First-principles data

| Compound | Space group | System | Functional | Remark | Result | observed |
|---|---|---|---|---|---|---|
| CoNiAl2 | I4/mmm | (100) surface, 10.1 Å film | PBE | - | magnetic moment 0.00 μB/atom | - |
| SbAs₃P₃I₃ | - | 2D slab | PBE | - | density of states within about 0.4 eV of the Fermi level 0.239 states/eV per atom | - |
| Al2SeS | R3m | sheet, 2 layers | PBE+D3(BJ) | - | cleavage energy 0.28 J/m2 | - |
| GeS (germanium(II) sulfide) | - | 2D slab | WC | - | calculated band gap 1.24 eV | - |
| hexagonal NiMoP₂ | P6₃/mmc, no. 194 | - | PBEsol | - | lattice constant a 3.312 Å; lattice constant c 11.05 Å; density 6.855 g/cm³; mean distance to the nearest neighbour 2.318 Å; shortest distance between two atoms 2.274 Å | - |
| monoclinic Cd₃ZnS₂Se₂ | Cm, no. 8 | (010) facet, 8.4 Å film | LDA | - | calculated smallest direct gap 1.458 eV | - |
| SnGeO4 | Cmmm | - | r2SCAN | doubtful: it includes the strain energy of another functional's geometry | formation energy -1.78 eV/atom | - |
| rutile HfO2 | P42/mnm | (001) surface, 6.4 Å film | HSE06 | - | calculated band gap 5.73 eV | bulk HfO2 (phase not stated): band gap = 5.65 eV (300 K) |
| D022 NbNi₃ | - | (100) facet, 7.2 Å film | vdW-DF-C09 | - | work function 4.33 eV | - |
| orthorhombic GaBO₂S | Ima2, no. 46 | (010) facet, 18.0 Å film | HSE06@PBE | - | calculated band gap 2.24 eV | - |
| tetragonal Co₂Pd | I4/mmm, no. 139 | (110) facet, 5.6 Å film | PBE | - | surface energy 1.92 J/m2 | - |
| monoclinic CdBiS₂I | C2/m, no. 12 | - | r2SCAN | - | mean distance from I to its 2 nearest neighbours 2.910 Å | - |
| trigonal TaMoN₂ | P3̄m1, no. 164 | - | LDA | - | lattice constant a 2.849 Å; lattice constant c 5.694 Å | - |
| trigonal TaSiC₂ | P3m1, no. 156 | - | SevenNet-0 (machine-learned potential) | - | bulk modulus 186 GPa | - |
| monoclinic AlVSe₂Te₂ | Pm, no. 6 | 2D slab, 2 layers | PBE+D3(BJ) | - | cleavage energy 0.56 J/m2 | - |
| hexagonal dieuropium trioxide | - | (0001) facet, 6.0 Å film | PBE | - | magnetic moment 2.40 μB/atom | - |
| orthorhombic TiTaAl₄ | Amm2, no. 38 | - | PBEsol | - | lattice constant a 3.973 Å; lattice constant b 3.895 Å; lattice constant c 12.15 Å | - |
| monoclinic Bi₂Sb₂Se₃Te₃ | Cm, no. 8 | (010) facet, 8.4 Å film | PBEsol | - | ionization potential 4.74 eV | - |
| hexagonal WS₂ (tungsten(IV) sulfide) | P6₃/mmc, no. 194 | - | rev-vdW-DF2 | - | hole mass (harmonic mean over directions) 0.677 m_e | WS2 (single-layer 2H, P63/mmc): hole mass = 0.45 m_e (monolayer, doped, 85 K, ARPES) |
| CdZnGe2O6 | R3 | neutral Ge vacancy (site 2 of 2), 40-atom cell | PBEsol | - | mean outward shift of the defect site's first shell of neighbours 0.305 Å; largest shift of a host atom 0.458 Å | - |
| Ba2LaNbO6 | C2/m | neutral Nb-on-La antisite, 40-atom cell | PBEsol | doubtful: the moment doesn't fit the electron count, so bands are partly filled on this k-mesh | net spin moment of the cell 0.884 μB; largest spin moment on one atom 0.220 μB | - |
| delafossite CuInO2 | R-3m | neutral O vacancy, 28-atom cell | PBEsol | - | calculated widest gap near the Fermi level 1.188 eV; calculated gap between filled and empty levels 1.188 eV | - |
| tetragonal Co₂GaAl | P4/mmm, no. 123 | - | PBEsol | - | density of states within about 0.2 eV of the Fermi level 0.520 states/eV per atom; mean Fermi velocity 2.596 10⁵ m/s | - |
| cubic Th (thorium) | Fm3̄m, no. 225 | (110) facet, 7.0 Å film | r2SCAN+SOC | doubtful | density of states within about 0.2 eV of the Fermi level 1.503 states/eV per atom | - |